Calculated properties

r²SCAN predicts that tetragonal RhSn2 in I4/mcm (-1% biaxial strain parallel to (110)) has a mean density of states in a window of roughly ±0.2 eV centred on EF of 0.368 states/eV per atom, an E_strained − E_unstrained of 2.907 meV atom⁻¹ and an average in-plane normal stress (+ tensile, − compressive) of -2.280 GPa.
HSE gives tetragonal Pt2RhCo4Ni in P4/mmm a mean density of states in a window of roughly ±0.2 eV centred on EF of 0.284 states/eV per atom, a spin polarisation of the electronic states near the Fermi level of -22.77 % and a maximum atom-resolved spin moment of 2.300 μB.
WC gives L10 CoPt a mean density of states in a window of roughly ±0.2 eV centred on EF of 1.084 states/eV per atom, an avg. Fermi velocity vF of 3.874 10⁵ m/s, a spin polarisation of the electronic states near the Fermi level of -61.91 % and a maximum atom-resolved spin moment of 1.804 μB. Experiment gives it an ordered moment of 1.7 μB (for Co, on a powder).
MS1 gives hexagonal PdCu6Ge in P-6m2 a mean density of states in a window of roughly ±0.2 eV centred on EF of 0.286 states/eV per atom.
vdW-DF3-opt1 gives tetragonal Sc2Rh4TlAl in P4/mmm a mean density of states in a window of roughly ±0.2 eV centred on EF of 0.228 states/eV per atom.
r²SCAN gives Sc2AsSb in R-3m a mean density of states in a window of roughly ±0.2 eV centred on EF of 0.152 states/eV per atom, an avg. Fermi velocity vF of 6.665 10⁵ m/s, a Hill-averaged shear modulus GH of 48.58 GPa, a Young's modulus E in the Hill approximation of 121.2 GPa, a relative total energy (P63/mmc phase taken as zero) of 10.71 meV atom⁻¹ and a Poisson's ratio νH in the Hill approximation of 0.247.
r²SCAN+rVV10 gives orthorhombic Li3Ag2Cu in Amm2 (-1% biaxial strain parallel to (001)) a mean density of states in a window of roughly ±0.2 eV centred on EF of 0.298 states/eV per atom, an E_strained − E_unstrained of 0.950 meV atom⁻¹ and an average in-plane normal stress (+ tensile, − compressive) of -0.904 GPa.
GAM predicts that tetragonal LuFeSi in P4/nmm has a mean density of states in a window of roughly ±0.2 eV centred on EF of 0.915 states/eV per atom.
optPBE-vdW gives trigonal Co3Zn2Si in P-3m1 a mean density of states in a window of roughly ±0.2 eV centred on EF of 0.420 states/eV per atom.
LDA gives tetragonal Ti7Ni in I4/mmm a mean density of states in a window of roughly ±0.2 eV centred on EF of 1.688 states/eV per atom.
optB86b-vdW predicts that tetragonal Ta4RhSn in I422 has a mean density of states in a window of roughly ±0.2 eV centred on EF of 0.862 states/eV per atom.
SCAN+rVV10 gives orthorhombic YNiCu in Pmma a mean density of states in a window of roughly ±0.2 eV centred on EF of 0.627 states/eV per atom.